First-principles data

YTaO4 (P-4m2) was studied in PBE0@PBE, where its theoretical direct band gap equals 5.411 eV. Measurements on YTaO4 (C2/c) find a band gap of 5.0 eV (transmittance).
Hg4STe2Se (Pmm2) was studied in DFT (LDA), where its V/N equals 30 A^3/atom.
CdZnS₂ (P3m1, trigonal) (P3m1 configuration, 12% heteroatomic pairs) was studied in SevenNet-0 (machine-learned potential), where its relative energy vs. the P3m1 ordering with 25% heteroatomic pairs equals -0.325 meV per atom.
ScGeBi3Se7 (P3m1) was studied in rev-vdW-DF2, where its theoretical bandgap energy equals 0.6 eV.
Within optB88-vdW, SnGeSeTe (P4mm) is found to have a V/N of 29 A^3/atom.
Within optB88-vdW, SnReS₄ (P-6m2, hexagonal) (under uniaxial strain of +3% in the [1-100] direction, other dimensions fixed) is found to have a DOS within ~0.2 eV of EF of 0.332 states/eV per atom.
Within DFT-r2SCAN, KLaSiS₄ (P2₁/m, monoclinic) ((001) in-plane biaxial strain of +1.2%) is found to have a me* of 1.57 mₑ.
Within DFT-PBE, LaB₂C₂ (P4/mbm, tetragonal) ((001) in-plane biaxial strain of -1%) is found to have a V/N of 11 A^3/atom. Experimentally, unstrained LaB2C2 (P4/mbm) has a volume of 11.55 Å³/atom (diffraction).
Within PET-OMAD-S (machine-learned potential), Cd₃S₂Se (P3m1, trigonal) ((0001) in-plane biaxial strain of +1.5%) is found to have a strain energy of 3.366 meV per atom and a mean biaxial stress (tension positive) of 1.341 GPa.
Pb₂ZrTiO₆ (P4mm, tetragonal) ((001) in-plane biaxial strain of -1.2%) was studied in DFT-PBEsol, where its hole effective mass mh* harmonically averaged over directions equals 0.495 mₑ.
Within vdW-DF-cx, GaNbSe2Te2 (P-6m2) is found to have a DOS within ~0.2 eV of EF of 1.136 states/eV per atom.
Within rVV10, AlInAs₂ (P-3m1, trigonal) (pressure: 2 GPa) is found to have a V/N of 25 A^3/atom.
Within DFT (LDA), ScN (P6₃/mmc, hexagonal) (remark: doubtful: the gap is so narrow that the bands may be inverted) is found to have a hole effective mass mh* harmonically averaged over directions of 0.333 mₑ.
Within HSEsol, Zr2GeO6 (P-3m1) is found to have a theoretical bandgap energy of 3.6 eV.
Within MACE-MPA-0 (machine-learned potential), ZrTiGe2 (Pmma) (remark: doubtful) is found to have a Voigt–Reuss–Hill shear modulus of 39.55 GPa, an E_Hill of 107.9 GPa, an isotropic Poisson ratio (VRH) of 0.364, a longitudinal acoustic velocity (polycrystalline average) of 5.277 km s⁻¹, a transverse elastic wave velocity in the polycrystal of 2.441 km s⁻¹ and a Debye characteristic temperature from elastic data of 313.6 K.
CoCu₃ (Cmmm, orthorhombic) was studied in DFT-PBEsol, where its longest Cu bond length in the first coordination shell equals 2.527 angstrom.
Na₆ZnGe₂ (C2/m, monoclinic) (same cell size and shape as Na₆ZnSn₂) was studied in DFT-r2SCAN, where its theoretical bandgap energy equals 0.0 eV.
HfSiO₄ (F-43m, cubic) ((001) plane strained biaxially by -2.4%, remaining dimensions unchanged) was studied in HSE06@PBE, where its theoretical bandgap energy equals 6.4 eV. As measured, unstrained HfSiO4 (amorphous) has a band gap of 6.0 eV.
Within SevenNet-0+D3(BJ) (machine-learned potential), HfZrTi₂O₈ (C2/m, monoclinic) is found to have a V/N of 12 A^3/atom.
An isolated sheet of In₂SeS was studied in HSE06@PBE (remark: doubtful), where its ionization potential (IP) equals 6.8 eV.
Within DFT-PBE, LiPtIn2 (Fm-3m) is found to have a formation energy of -0.5 eV/atom.
Within DFT-PBEsol, LaRhPb₃ (I4mm, tetragonal) is found to have a bulk resistivity × MFP, c direction of 25.46 10⁻¹⁶ Ω m².
CsCaBr₃ (P6₃/mmc, hexagonal) was studied in PBE+D3(BJ), where its theoretical direct band gap equals 4.211 eV.
alpha2-Ti₃Al (+3.6% [0001]/[1-100] shear strain) was studied in DFT-PBEsol, where its strain energy equals 4.085 meV per atom and its shear stress equals 2.279 GPa.